{"formula": "TiW3Al2C2 (titanium tungsten aluminum carbide)", "sg": "P3m1", "xc": "r2SCAN", "calculated electronic band gap [eV]": 0.00}
{"formula": "Na3AgSb4Se7S", "sg": "Cm", "xc": "PBEsol", "calculated electronic band gap [eV]": 0.21}
{"formula": "delta-TiH2", "sg": "Fm-3m", "experiment": "band gap = 0 eV (metallic, no gap)", "xc": "LDA", "calculated electronic band gap [eV]": 0.00}
{"formula": "GeO2 (germanium oxide)", "sg": "I4_1/amd", "case": "(001) face, 11.4 Å film", "experiment": "bulk GeO2 (rutile, P42/mnm): band gap = 4.68 eV", "xc": "RPBE", "calculated electronic band gap [eV]": 0.00}
{"formula": "GeSi4C(11-20)", "sg": "P3m1", "case": "5.5 Å film", "xc": "r2SCAN", "calculated electronic band gap [eV]": 0.00}
{"formula": "Bi3GaO6 (bismuth gallium oxide)", "sg": "R3", "xc": "PBE+D3(BJ)", "calculated electronic band gap [eV]": 2.23}
{"formula": "β-LiAsSe2(010)", "case": "5.4 Å film", "experiment": "bulk LiAsSe2 (Cc): band gap = 1.06 eV (powder)", "xc": "PBE0@PBE", "calculated electronic band gap [eV]": 2.44}
{"formula": "NaLiCl2 (sodium lithium chloride)", "sg": "R-3m", "case": "(11-20) face, 11.3 Å film", "xc": "PBEsol", "calculated electronic band gap [eV]": 4.76}
{"formula": "GaAlAsBi(11-20)", "sg": "R3m", "case": "8.6 Å film", "xc": "LDA", "calculated electronic band gap [eV]": 0.56}
{"formula": "Al4BSb5(100)", "sg": "Imm2", "case": "8.4 Å film", "xc": "PBE", "calculated electronic band gap [eV]": 0.51}
{"formula": "Na3Bi (sodium bismuthide)", "sg": "Fm-3m", "experiment": "Na3Bi (6-layer polytype, P63/mmc): band gap = 0.07 eV (film, 4 layers, 4.5 K, scanning tunnelling spectroscopy)", "xc": "PBEsol+D3(BJ)", "calculated electronic band gap [eV]": 0.00}
{"formula": "Mg3ZnCd2Te6 (magnesium zinc cadmium telluride)", "sg": "Cm", "case": "(010) face, 6.8 Å film", "xc": "PBEsol", "calculated electronic band gap [eV]": 1.88}
{"formula": "Al2NP(11-20)", "sg": "R3m", "case": "8.6 Å film", "xc": "PBEsol", "calculated electronic band gap [eV]": 0.62}
{"formula": "GeSb2Se2Te2", "sg": "R3m", "case": "two-dimensional crystal, 2 layers", "xc": "HSE06", "remark": "doubtful: the gap is so narrow that the bands may be crossed or inverted", "calculated electronic band gap [eV]": 0.09}
{"formula": "orthorhombic tin(II) selenide", "sg": "Pnma", "case": "two-dimensional crystal, 4 layers", "experiment": "SnSe (alpha phase, Pnma): band gap = 1.4 eV (few layers, film, 6 layers, 4.2 K, scanning tunneling spectroscopy)", "xc": "HSE06@PBE", "remark": "doubtful: the step to a band edge, which was taken from another method's bands, may not hold here", "calculated electronic band gap [eV]": 1.17}
{"formula": "Ba2Bi2O2Se3(010)", "sg": "C2/m", "case": "6.2 Å film", "xc": "PBEsol", "calculated electronic band gap [eV]": 0.00}
{"formula": "chalcopyrite copper gallium selenide(110)", "sg": "I-42d", "case": "6.0 Å film", "experiment": "bulk CuGaSe2 (chalcopyrite, I-42d): band gap = 1.7 eV (298 K)", "xc": "HSEsol", "calculated electronic band gap [eV]": 1.60}
{"formula": "Al3GaP3As", "sg": "Cm", "xc": "HSE06+D3(BJ)", "calculated electronic band gap [eV]": 2.23}
{"formula": "InScZnO4", "sg": "R3m", "case": "(11-20) surface, 6.8 Å film", "xc": "PBEsol", "calculated electronic band gap [eV]": 1.86}
{"formula": "diamond cubic Si", "sg": "Fd-3m", "case": "(110) surface, 3.8 Å film, hydrogen-capped", "experiment": "bulk Si (diamond structure, Fd-3m): band gap = 1.12 eV", "xc": "PBEsol", "calculated electronic band gap [eV]": 2.05}
{"formula": "Si2GeO6", "sg": "C2", "xc": "HSE06@PBE", "calculated electronic band gap [eV]": 6.48}
{"formula": "TiRuO4", "sg": "Cmmm", "case": "(010) surface, 6.6 Å film", "xc": "HSE06", "calculated electronic band gap [eV]": 1.07}
{"formula": "SnBiSbTe4", "sg": "R3m", "xc": "r²SCAN+rVV10", "calculated electronic band gap [eV]": 0.38}
{"formula": "SiGeO4", "sg": "Cmmm", "case": "(100) surface, 9.2 Å film", "xc": "PBE0@PBE", "calculated electronic band gap [eV]": 4.85}